Simulation summary

compound & space group & case & functional & remark & heat of formation [eV/atom] & experimental value \\
\hline
monoclinic ordered FeNiTlTe1.5S0.5 & C2 & - & PET-OMat-S (machine-learned potential) & not the ground state & -0.16 & - \\
rhombohedral NbSTe & R3m & - & MS2 & doubtful: it includes the strain energy of another functional's geometry & -0.80 & - \\
monoclinic ordered W0.5Mo0.5Te2 & C2/m & isolated sheet, 1 layer thick & DFT (LDA) & doubtful: it includes the strain energy of another functional's geometry & -0.12 & - \\
monoclinic ordered In0.5Ga0.5S0.375Se0.625 & Pm & - & PBE+D3(BJ) & - & -0.54 & - \\
orthorhombic Fe5Ni & Cmmm & - & DFT-PBE & - & 0.00 & - \\
triclinic ordered Hf0.5Zr0.5STe0.25Se0.75 & P1 & - & DFT-PBE & doubtful: it includes the strain energy of another functional's geometry & -1.07 & - \\
monoclinic TiSnSe4 & P2/m & isolated sheet, 1 layer thick & DFT-PBE & doubtful: it includes the strain energy of another functional's geometry & -0.67 & - \\
rhombohedral Cu3AgO2 & R-3m & - & DFT (LDA) & - & -0.44 & - \\
tetragonal BeFeNi2 & P4/mmm & - & SevenNet-0 (machine-learned potential) & - & -0.21 & - \\
Cd2Al4S7O & R3m & - & DFT-PBEsol & - & -1.12 & - \\
rhombohedral PtTe & R-3m & - & DFT-r2SCAN & doubtful: it includes the strain energy of another functional's geometry & -0.39 & - \\
hexagonal NbO2 & P63/mmc & - & PBE+D3(BJ) & - & -2.22 & Nb2O4 (I41/a): formation enthalpy -387.8 kcal/mol (298 K) \\
monoclinic ordered In0.5Ga0.5Se0.75Te0.25 & Pm & - & r2SCAN+rVV10 & doubtful: it includes the strain energy of another functional's geometry & -0.57 & - \\
Ge3Si5C5Sn3 & Pm & - & DFT-r2SCAN & - & 0.41 & - \\
monoclinic SnGeSiN4 & Pm & - & PET-OMat-S+D3(BJ) (machine-learned potential) & - & -0.32 & - \\
hexagonal Zr12MnNiTe4 & P-62m & - & DFT-r2SCAN & - & -0.60 & - \\
rhombohedral Al2S3 & R-3c & - & PW91 & doubtful: it includes the strain energy of another functional's geometry & -1.07 & Al2S3 (P61): formation enthalpy -172.9 kcal/mol, or -1.5 eV/atom (298 K, combustion microbomb calorimetry) \\
α-quartz SiO2 & - & - & SevenNet-l3i5+D3(BJ) (machine-learned potential) & - & -2.82 & formation enthalpy -910.7 kJ/mol (alpha quartz, single crystal, 298.15 K) \\
low-cristobalite AlPO4 & - & - & DFT-PBE & doubtful: it includes the strain energy of another functional's geometry & -2.59 & AlPO4 (P3221): formation enthalpy -1734 kJ/mol (298.15 K, HF solution calorimetry of Juza et al.) \\
orthorhombic Ca2Pd2Ge & Fdd2 & - & DFT-PBEsol & - & -0.78 & - \\
monoclinic Ba2LaSbO6 & C2/m & - & MACE-MPA-0 (machine-learned potential) & - & -2.78 & - \\
α-SnO & P4/nmm & - & DFT (LDA) & - & -1.39 & formation enthalpy -286.2 kJ/mol, or -1.483 eV/atom (298 K) \\
orthorhombic FeCoPtNi & Pmm2 & - & DFT-PBEsol & - & -0.06 & - \\
trigonal CuGaOS & P3m1 & - & revPBE & doubtful: it includes the strain energy of another functional's geometry & -0.57 & - \\
rhombohedral InAlO3 & R-3c & - & DFT-PBEsol & doubtful: it includes the strain energy of another functional's geometry & -2.12 & - \\
monoclinic Ag2PdP2O7 & C2/c & - & DFT-PBE & - & -1.37 & - \\
monoclinic ordered Na0.5Li0.5BO2 & Pc & - & PBE+D3 & doubtful: it includes the strain energy of another functional's geometry & -2.34 & - \\
Fe6Ni2AsP3 & Pm & - & DFT-PBEsol & - & -0.49 & - \\
tetragonal Cs2TeBrCl5 & I4mm & - & DFT-r2SCAN & doubtful: it includes the strain energy of another functional's geometry & -1.51 & - \\
monoclinic SnGe2O6 & C2 & - & DFT-PBE & - & -1.50 & - \\
rhombohedral ordered Tl2CTe0.5Se0.5 & R3m & - & PET-MAD-S 1.6 (machine-learned potential) & - & 0.73 & - \\
monoclinic NbMoS4 & Cm & isolated sheet, 1 layer thick & DFT-PBEsol & doubtful: it includes the strain energy of another functional's geometry & -1.06 & - \\